DFT results

ScMn2Si2 (I4/mmm); r2SCAN; net magnetic moment μ 0.9 μB per atom
NiCd3O4 (Pmmm); HSE12s; net magnetic moment μ 0.0 μB per atom
NbRu2Mn (Fm-3m); r2SCAN; net magnetic moment μ 1.1 μB per atom
tetragonal Zn3CoN (P4/mmm, tetragonal), +1% [001] uniaxial strain; r2SCAN; net magnetic moment μ 0.2 μB per atom
hexagonal Co3Ir (P-6m2, hexagonal); SOGGA11; net magnetic moment μ 1.3 μB per atom
rhombohedral VFeF6 (R-3, rhombohedral), biaxial ε∥ = -2%, (0001) plane; HSE12; net magnetic moment μ 0.4 μB per atom
NiGeF6 (R-3); HISS; net magnetic moment μ 0.2 μB per atom
orthorhombic Mn2FePd (Pmm2, orthorhombic), pressure: 4 GPa; r2SCAN+SOC; net magnetic moment μ 2.8 μB per atom
tetragonal CoRu2Cu (P4/mmm, tetragonal); r2SCAN; net magnetic moment μ 0.6 μB per atom
tetragonal CuAgCoBr4 (I-4, tetragonal); LDA; net magnetic moment μ 0.4 μB per atom
orthorhombic Cu2MnZrS4 (Fmm2, orthorhombic); DD-PBE0; net magnetic moment μ 0.0 μB per atom
rhombohedral Ba3NiO4 (R-3c, rhombohedral), +2.4% [11-20] uniaxial strain; HSE06; net magnetic moment μ 0.2 μB per atom
Mn3N (P6322); optB86b-vdW (remark: not the ground state); net magnetic moment μ 0.7 μB per atom
L12 Ni3Fe (Pm-3m, cubic); r2SCAN+rVV10; net magnetic moment μ 1.3 μB per atom [measured: saturation moment per atom 1.22 μB (single crystal, 300 K, atomically ordered, volume magnetization)]
tetragonal CoMn3Ni4 (P4/mmm, tetragonal); PBEsol (remark: not the ground state); net magnetic moment μ 1.0 μB per atom
orthorhombic MnFe2In3 (Cmmm, orthorhombic); r2SCAN; net magnetic moment μ 0.0 μB per atom
AgMn2InTe4 (I-42m); MS0; net magnetic moment μ 0.0 μB per atom
PuCl3 (P63/m), +3% biaxial strain in the (0001) plane; SOGGA; net magnetic moment μ 1.2 μB per atom
tetragonal Ba3Ti2Se6 (I4/mmm, tetragonal); MS-B86bl (remark: doubtful); net magnetic moment μ 0.2 μB per atom
orthorhombic CuGeO3, biaxial ε∥ = -1%, (001) plane; rVV10 (remark: not the ground state); net magnetic moment μ 0.2 μB per atom
CrMo2Fe6Si3 (Immm); optPBE-vdW; net magnetic moment μ 0.5 μB per atom
cubic TiCu7 (Fm-3m, cubic); PBEsol; net magnetic moment μ 0.1 μB per atom
trigonal Sr2CoZnO2Se2 (P3m1, trigonal), -1.5% [11-20] uniaxial strain; r2SCAN+rVV10 (remark: not the ground state); net magnetic moment μ 0.4 μB per atom
orthorhombic HfV2O4 (Imma, orthorhombic); optPBE-vdW; net magnetic moment μ 0.0 μB per atom
CsCl-type CoSi, shear strain of +6.75% between the [001] and [110] directions; r2SCAN+SOC; net magnetic moment μ 0.5 μB per atom
hexagonal CoCrN2 (P6_3mc, hexagonal), constrained to the CoMoN2 lattice; PBEsol+SOC; net magnetic moment μ 0.6 μB per atom
CuC4N2H4Cl2 (C2/m); r2SCAN+D4; net magnetic moment μ 0.1 μB per atom
cubic FeNbF6 (Fm-3m, cubic); PBEsol; net magnetic moment μ 0.4 μB per atom
XA-type Fe2CoSi; PBEsol; net magnetic moment μ 1.2 μB per atom [measured: saturation moment per atom 1.3 μB (polycrystal, 1.8 K, SQUID magnetometry)]
tetragonal Ba2CrO4 (I4/mmm, tetragonal), constrained to the Ba2MoO4 lattice; MN15-L; net magnetic moment μ 0.3 μB per atom
VMo2S5Se (P3m1); PBEsol; net magnetic moment μ 0.1 μB per atom
rhombohedral La6IrO12 (R-3, rhombohedral); PBEsol; net magnetic moment μ 0.2 μB per atom